Computed values

Compound & Symmetry & Case & Method & Result & experiment \\
\hline
Ga$_2$PAs & R$\bar{3}$m, no. 166 & on the lattice of Al2PAs & vdW-DF & calculated band gap 0.00 eV & unstrained Ga2PAs (alloy, F-43m): band gap = 2.0 eV (300 K) \\
ScBO$_3$ & R$\bar{3}$c, no. 167 & on the lattice of LuBO3 & DFT (r2SCAN) & electron effective mass 1.80 m_e & - \\
AlBN2 & R3m & - & PW91 & calculated band gap 2.96 eV & - \\
LiI & Pm$\bar{3}$m, no. 221 & - & GW (G0W0 from PBE) & calculated smallest direct gap 3.431 eV & LiI (NaCl structure, Fm-3m): band gap = 6.1 eV \\
tetragonal Pt$_2$Si & - & - & DFT-PBEsol & resistivity times mean free path, ρλ (in the basal plane) 16.96 10⁻¹⁶ Ω m²; resistivity times mean free path, ρλ (along c) 6.205 10⁻¹⁶ Ω m² & - \\
HfPtSi & F$\bar{4}$3m, no. 216 & -0.75% biaxial strain in the (111) plane & SevenNet-l3i5 (machine-learned potential) & volume 18.8 Å³/atom & unstrained HfPtSi (Pnma): volume = 15.91 Å³/atom (diffraction) \\
hcp La & P6$_3$/mmc, no. 194 & at 4 GPa & WC & density of states within about 0.2 eV of the Fermi level 1.532 states/eV per atom; mean Fermi velocity 3.962 10⁵ m/s & - \\
SnF$_4$ & I4/mmm, no. 139 & - & MACE-MPA-0+D3(BJ) (machine-learned potential) & volume 14.0 Å³/atom & volume = 13.01 Å³/atom (diffraction) \\
HfIr3 & Pm-3m & - & LAK & density of states within about 0.2 eV of the Fermi level 0.671 states/eV per atom; mean Fermi velocity 4.804 10⁵ m/s & - \\
rock-salt SrS & - & at 8 GPa & PBEsol on HSE06 bands + SOC & electron mobility at 300 K (mean over directions) 91.92 cm²/(V s); hole mobility at 300 K (mean over directions) 38.04 cm²/(V s) & - \\
löllingite-type RuAs$_2$ & - & -1% biaxial strain in the (001) plane & DFT-PBEsol & energy relative to the unstrained cell 4.789 meV/atom; mean in-plane stress, positive in tension -4.600 GPa & - \\
InAuPdSn & P3m1, no. 156 & - & DFT-PBEsol & density of states within about 0.2 eV of the Fermi level 0.503 states/eV per atom; mean Fermi velocity 7.984 10⁵ m/s; Drude plasma energy (mean over directions) 7.112 eV; Drude plasma energy (in the basal plane) 7.737 eV; Drude plasma energy (along c) 5.660 eV; resistivity times mean free path, ρλ (mean over directions) 9.445 10⁻¹⁶ Ω m² & - \\